{"compound": "Mg₂YBiO₆", "space_group": "R3", "method": "rSCAN", "computed band gap [eV]": 2.3}
{"compound": "CdZn2STe2", "space_group": "C222", "system": "-2% biaxial strain in the (001) plane", "method": "GGA-PBEsol", "computed band gap [eV]": 0.0}
{"compound": "InGa2TeSe2", "space_group": "P3m1", "system": "+2% biaxial strain in the (0001) plane", "method": "mBEEF", "computed band gap [eV]": 0.4}
{"compound": "BaTiSe₃", "space_group": "I4/mcm", "system": "on the lattice of BaZrSe3", "method": "HSE06", "computed band gap [eV]": 0.6, "experiment": "unstrained BaTiSe3 (P31c): band gap 0.2 eV (lowest absorption edge in polarised infrared transmission)"}
{"compound": "RuIrNi₂Cu₈", "space_group": "I4/mmm", "method": "optB88-vdW", "computed band gap [eV]": 0.0}
{"compound": "C₇H₆N₄O", "space_group": "P1̄", "method": "PBE0", "computed band gap [eV]": 3.6}
{"compound": "Ti₃SnO₈", "space_group": "P2", "method": "r2SCANh", "computed band gap [eV]": 3.7}
{"compound": "LiMnIrO₆", "space_group": "P312", "method": "v2-sregTM", "remark": "doubtful", "computed band gap [eV]": 0.0}